Simulation summary

| Compound | Symmetry | System | Theory | Calculated smallest direct gap [eV] | experimental value |
|---|---|---|---|---|---|
| trigonal Ga2AlP2As | P3m1, No. 156 | - | GGA-PBEsol | 1.313 | - |
| GeSi5 | I-4m2 | at 4 GPa | PBE0@PBE | 1.696 | - |
| ferroelectric NaNO2 | - | shear strain of +3% between the [001] and [100] directions | HSE06@PBE | 4.530 | unstrained NaNO2 (Imm2): optical gap = 3.22 eV (77 K, optical absorption onset) |
| Ga2SeS | P63mc | -1.5% biaxial strain in the (0001) plane | HSE06@PBE | 2.516 | - |
| monoclinic ZrO2 | - | - | GGA-PBEsol | 3.515 | smallest direct gap = 5.3 eV (monoclinic, electron energy loss spectroscopy) |
| tetragonal Pb2HfZrO6 | P4/mmm, No. 123 | - | HSE06@PBE | 3.513 | - |
| trigonal Sc2InN3 | P-3m1, No. 164 | - | HSE03 | 3.117 | - |
| CsKCl2 | R-3m | at 2 GPa | LDA | 4.921 | - |
| CdMg3O4 | - | freestanding sheet | HSE06@PBE | 4.039 | - |
| YScGaN3 | P3m1 | - | GGA-PBEsol | 1.676 | - |
| cubic TiPtSi | F-43m, No. 216 | - | optB88-vdW | 1.692 | - |
| rhombohedral Al5BN6 | R3, No. 146 | uniaxial strain ∥ [0001]: +1.2% | HSE06@PBE | 5.761 | - |
| monoclinic Ge4N4OS | Cm, No. 8 | - | HSE06@PBE | 4.235 | - |
| hexagonal ScN | P63/mmc, No. 194 | +1.5% isotropic strain within the (0001) plane | GGA-PBE | 1.197 | unstrained ScN (rock-salt, Fm-3m): smallest direct gap = 2.1 eV |
| InI | Cmcm | - | r²SCAN | 1.616 | - |
| Ga3YN4 | P-43m | - | HSE06@PBE | 3.016 | - |
| rhombohedral CsKF2 | R-3m, No. 166 | under 2 GPa pressure | PBE0@PBE | 8.985 | - |
| monoclinic SnGeSiO6 | P2, No. 3 | - | HSE06@PBE | 4.523 | - |
| SnSSe | - | sheet | GGA-PBE | 0.982 | - |
| Al3PN2 | Cmc21 | -4.5% uniaxial strain along [001] | GGA-PBE | 2.342 | - |
| orthorhombic GeSi2O6 | C222, No. 21 | under 12 GPa pressure | PW91 | 4.915 | - |
| trigonal CaMg2PBi | P3m1, No. 156 | +1.2% isotropic strain within the (11-20) plane | PBE0@PBE | 1.753 | - |
| trigonal MgZnO2 | P3m1, No. 156 | +1.5% isotropic strain within the (0001) plane | optB88-vdW | 1.884 | MgZnO2 (alloy, P63mc): band gap = 4.5 eV (film) |
| rhombohedral LaScO3 | R-3c, No. 167 | under 2 GPa pressure | HSEsol | 5.797 | LaScO3 (Pnma) at ambient pressure: band gap = 6.0 eV (onset of optical conductivity) |